1. cubic GdN in Fm-3m, cubic, (110) plane strained biaxially by +1%: DFT-PBE calculated band gap Eg 0.00 eV [observed: GdN (Fm-3m): band gap = 0.95 eV (film, 95 nm, optical absorption)]